Calculated properties

Task: estimate the r²SCAN result for NbMoN2 (P-3m1, No. 164).
Answer: average DOS within approximately ±0.2 eV of the Fermi level 0.395 states/eV per atom and Fermi velocity averaged over the Fermi surface 6.091 10⁵ m/s

Q: What does AM05 give for CsCl-type RhAl?
A: The average DOS within approximately ±0.2 eV of the Fermi level is 0.260 states/eV per atom, the Hill shear modulus is 102.4 GPa, the Young's modulus (Voigt–Reuss–Hill average) is 264.5 GPa, the c11 is 314.3 GPa, the c12 is 160.2 GPa and the c44 is 123.8 GPa.

Q: What does PBE give for Fe2Co2Pt3 (I4mm, No. 107)?
A: The average DOS within approximately ±0.2 eV of the Fermi level is 0.839 states/eV per atom, the spin polarization near the Fermi level is -53.90 % and the largest single-site spin moment (m_max) is 2.840 μB.

Q: What does LDA give for CrPCl (P-6m2, No. 187) (at 4 GPa)?
A: The average DOS within approximately ±0.2 eV of the Fermi level is 0.839 states/eV per atom, the spin polarization near the Fermi level is 47.79 % and the largest single-site spin moment (m_max) is 3.621 μB.

Task: estimate the PBE result for rock-salt TaC (Fm-3m) (at 2.5 GPa).
Answer: average DOS within approximately ±0.2 eV of the Fermi level 0.318 states/eV per atom, Fermi velocity averaged over the Fermi surface 9.543 10⁵ m/s, free-carrier plasma energy averaged over all directions 8.231 eV and direction-averaged ρλ 7.013 10⁻¹⁶ Ω m²
Experiment gives TaC (Fm-3m) at ambient pressure a plasma energy of 7.9 eV (fit to optical phase data).

Task: estimate the PBE+D3(BJ) result for Ta2SiS2 (R-3m, No. 166).
Answer: average DOS within approximately ±0.2 eV of the Fermi level 0.345 states/eV per atom

Task: estimate the PBE result for Ta3Nb3Si4 (Amm2, No. 38).
Answer: average DOS within approximately ±0.2 eV of the Fermi level 0.629 states/eV per atom

Q: What does PBEsol give for WTiSi2 (Pmm2, No. 25)?
A: The average DOS within approximately ±0.2 eV of the Fermi level is 0.402 states/eV per atom and the Fermi velocity averaged over the Fermi surface is 5.959 10⁵ m/s.

Q: What does PBE give for Sn3SiGe4 (P-43m) (+0.8% biaxial strain in the (001) plane)?
A: The average DOS within approximately ±0.2 eV of the Fermi level is 0.038 states/eV per atom, the E_strained − E_unstrained is 0.880 meV per atom and the average in-plane normal stress (+ tensile, − compressive) is 0.699 GPa.

Task: estimate the r2SCAN+D3(BJ) result for P (Cmce, No. 64) (at 0.5 GPa) (remark: doubtful: it relaxed to a cell whose proportions differ from the given one's by over 8%).
Answer: average DOS within approximately ±0.2 eV of the Fermi level 0.016 states/eV per atom

Task: estimate the PBE result for Ag2CdTl (Pmm2, No. 25) (-2% uniaxial strain along [100]).
Answer: average DOS within approximately ±0.2 eV of the Fermi level 0.314 states/eV per atom and uniaxial stress (tension positive) -1.166 GPa

Q: What does LDA give for Ti2SiGe (Pmmm, No. 47) (+1% biaxial strain in the (001) plane)?
A: The average DOS within approximately ±0.2 eV of the Fermi level is 0.556 states/eV per atom and the average in-plane normal stress (+ tensile, − compressive) is 2.225 GPa.

Task: estimate the PBE result for HfTaTiN3 (Imm2).
Answer: average DOS within approximately ±0.2 eV of the Fermi level 0.360 states/eV per atom

Task: estimate the r2SCAN+D3(BJ) result for NaCl-type AlSb.
Answer: average DOS within approximately ±0.2 eV of the Fermi level 0.526 states/eV per atom and Fermi velocity averaged over the Fermi surface 8.847 10⁵ m/s

Q: What does optB88-vdW give for HgCdTe2 (R3m, No. 160) (remark: doubtful)?
A: The average DOS within approximately ±0.2 eV of the Fermi level is 0.069 states/eV per atom.

Task: estimate the WC result for AsTe2I (Pmma, No. 51) (on the lattice of AuTe2I).
Answer: average DOS within approximately ±0.2 eV of the Fermi level 0.580 states/eV per atom